DFT results

[PBE+U] Cs₃RbFeO₃ (cesium rubidium iron oxide) [P-1, triclinic]: lattice constant a = 7.110 Å, lattice constant b = 7.112 Å, lattice constant c = 10.10 Å
[r2SCAN] Cl₂OSr₂ [Cmmm, orthorhombic]: lattice constant a = 5.064 Å, lattice constant b = 13.68 Å, lattice constant c = 3.473 Å, density = 3.618 g/cm³, mean distance to the nearest neighbour = 2.706 Å
[r2SCAN] ordered Cd₀.₂₅Zn₀.₇₅Se₀.₅Te₀.₅ [Pm, monoclinic], -1.2% biaxial strain in the (001) plane: lattice constant a = 5.892 Å, lattice constant b = 4.176 Å, lattice constant c = 8.631 Å, density = 5.643 g/cm³, mean distance to the nearest neighbour = 2.527 Å, shortest distance from Te to its first shell of neighbours = 2.608 Å
[r2SCAN] Ti₃Pt₂NiGe₃ (titanium platinum nickel germanide) [I-4m2, tetragonal], +2.4% biaxial strain in the (001) plane: lattice constant a = 4.216 Å, lattice constant c = 17.27 Å, density = 8.768 g/cm³, mean distance to the nearest neighbour = 2.534 Å, shortest distance from Ni to its first shell of neighbours = 2.498 Å, longest distance from Ni to its first shell of neighbours = 2.508 Å
[LDA] ordered Sc₀.₇₅In₀.₂₅N [Pm-3m, cubic], at 10 GPa: lattice constant a = 4.417 Å, density = 5.891 g/cm³, mean distance to the nearest neighbour = 2.208 Å, shortest distance from N to its first shell of neighbours = 2.208 Å, longest distance from N to its first shell of neighbours = 2.208 Å, change in volume = -4.099 %
[PBEsol] HfTa₂NbC₄ (hafnium tantalum niobium carbide) [I4/mmm, tetragonal], +2.25% biaxial strain in the (110) plane: lattice constant a = 4.503 Å, lattice constant c = 9.156 Å, density = 12.19 g/cm³, mean distance to the nearest neighbour = 2.252 Å, shortest distance from C to its first shell of neighbours = 2.252 Å, longest distance from C to its first shell of neighbours = 2.293 Å
[PBE] TiVSi₄ (titanium vanadium silicide) [F222, orthorhombic]: lattice constant a = 4.692 Å, lattice constant b = 8.126 Å, lattice constant c = 8.461 Å, density = 4.348 g/cm³, mean distance to the nearest neighbour = 2.502 Å
[PBE+U] BaMn₄O₉ (barium manganese oxide) [Pmmn, orthorhombic]: lattice constant a = 3.830 Å, lattice constant b = 14.14 Å, lattice constant c = 6.174 Å
[PBEsol] ordered W₀.₆Mo₀.₄ [Fmmm, orthorhombic], +2% biaxial strain in the (001) plane: lattice constant a = 3.209 Å, lattice constant b = 4.538 Å, lattice constant c = 21.89 Å, density = 15.49 g/cm³, mean distance to the nearest neighbour = 2.710 Å, shortest distance from W to its first shell of neighbours = 2.711 Å
[PBE] MnCo2Pd [P4mm], +3% uniaxial strain along [110]: lattice constant a = 2.788 Å, lattice constant c = 6.695 Å, density = 8.912 g/cm³, mean distance to the nearest neighbour = 2.489 Å, shortest distance from Pd to its first shell of neighbours = 2.663 Å, longest distance from Pd to its first shell of neighbours = 2.788 Å
[PBE] Ruddlesden–Popper FFeO₃Sr₂: lattice constant a = 3.878 Å, lattice constant c = 13.34 Å, density = 4.934 g/cm³, mean distance to the nearest neighbour = 2.187 Å, shortest distance from F to its first shell of neighbours = 2.496 Å, longest distance from F to its first shell of neighbours = 3.219 Å [observed: a = 3.864, c = 13.168 Å (293 K, diffraction)]
[r2SCAN] Sn₂ZnO₃ (tin zinc oxide) [C2/m, monoclinic], +2% biaxial strain in the (001) plane: lattice constant a = 9.693 Å, lattice constant b = 5.492 Å, lattice constant c = 8.219 Å, density = 5.764 g/cm³, mean distance to the nearest neighbour = 2.113 Å, shortest distance from Sn to its first shell of neighbours = 2.172 Å
[PBEsol] Zr₆AlSb (zirconium aluminum antimonide) [C2/m, monoclinic], -1% biaxial strain in the (001) plane: lattice constant a = 10.10 Å, lattice constant b = 4.188 Å, lattice constant c = 8.740 Å, density = 6.895 g/cm³, mean distance to the nearest neighbour = 2.999 Å, shortest distance from Sb to its first shell of neighbours = 3.100 Å
[PBEsol] ordered In₀.₂Al₀.₂Ga₀.₆Sb [Pm, monoclinic], +1% uniaxial strain along [001]: lattice constant a = 7.559 Å, lattice constant b = 4.407 Å, lattice constant c = 18.28 Å, density = 5.286 g/cm³, mean distance to the nearest neighbour = 2.675 Å, shortest distance from Sb to its first shell of neighbours = 2.658 Å
[r2SCAN+rVV10] B₂NP [P-6m2, hexagonal], at 3 GPa: lattice constant a = 2.897 Å, lattice constant c = 6.687 Å, density = 2.276 g/cm³, mean distance to the nearest neighbour = 1.672 Å, shortest distance from N to its first shell of neighbours = 1.672 Å, longest distance from N to its first shell of neighbours = 1.672 Å
[PBE+D3(BJ)] Sn₂PtSe₆ (tin platinum selenide) [P-3m1, trigonal]: lattice constant a = 3.818 Å, lattice constant c = 16.70 Å, density = 7.136 g/cm³, mean distance to the nearest neighbour = 2.661 Å, shortest distance from Sn to its first shell of neighbours = 2.722 Å, longest distance from Sn to its first shell of neighbours = 2.727 Å